DFT results

Zr3Pd4Sb4 [P1], V_Pd[0] center (site 3 of 4), 33 atoms/cell by LDA → density of electronic states g(E) within roughly 0.4 eV on either side of the Fermi level 0.382 states/eV per atom
Mg4PtSi2 [R-3m] by PET-MAD-S 1.6 (machine-learned potential) (remark: without LO-TO splitting) → highest optical phonon frequency at Γ 378 cm⁻¹
In6PSb5(1 0 0) [C2], t_film = 13.6 Å by HSE06 → CBM depth below vacuum 3.91 eV
lutetium digermanate [C2/m] by AM05 → V/N 13.7 A^3/atom [measured: Lu2Ge2O7 (P41212): volume 12.43 Å³/atom (diffraction)]
Cs3F2Cl [P-3m1] by LDA (remark: doubtful: it includes the strain energy of another functional's geometry) → ΔHf -2.56 eV/atom
GeCu2O4 [C2/c], Ti substituting for Ge, 1 in 4 by PBEsol+DMFT → max. long-lived d moment (PM state) 0.850 μB, max. instantaneous d moment 0.938 μB
HfCoGe [P4/nmm] by BEEF-vdW → density of electronic states g(E) within roughly 0.4 eV on either side of the Fermi level 0.721 states/eV per atom
Au2AgAl(1 1 0) [P4/mmm], t_film = 4.4 Å by HSE06 → calculated E_gap 0.00 eV
Sr3Mg4La [P4/mmm], Ca substituting for Sr (8-fold site), 1 in 12 by vdW-DF-cx (remark: doubtful: it includes the strain energy of another functional's geometry) → substitution energy E_sub 0.08 eV
Ga6S6Te2Se [C2/m] by rev-vdW-DF2 → mass density 4.955 g/cm^3, average nearest-neighbor distance 2.476 Å, a 6.314 Å, length of lattice vector b 10.93 Å, c-axis length 9.408 Å, angle β between the conventional lattice vectors a and c 102.8 degrees
K2MgH3F(0 1 0) [Immm], t_film = 10.1 Å by HSE06 → CBM depth below vacuum 0.88 eV
Fe2Ga2S5 [P-3m1], 2D sheet, 1-layer slab by r2SCAN (remark: not the ground state) → ionisation energy 4.32 eV
Ti5Ru4Al [P4/mmm] by MACE-MPA-0 (machine-learned potential) → V/N 14.9 A^3/atom
W2Sn2S7Se [Cm], V_S[0] center (site 2 of 5), 36 atoms/cell by LDA → density of electronic states g(E) within roughly 0.4 eV on either side of the Fermi level 0.346 states/eV per atom
TiHf2NbO8 [P1], Hf_i[0] center, 36 atoms/cell by PBEsol → density of electronic states g(E) within roughly 0.4 eV on either side of the Fermi level 0.310 states/eV per atom, degree of spin polarisation around EF 16.84 %, total spin magnetic moment of the cell 1.072 μB, largest on-site spin moment 0.333 μB
Al5P2Sb3 [Imm2] by r2SCAN+SOC (remark: doubtful: it includes the strain energy of another functional's geometry) → ΔHf -0.41 eV/atom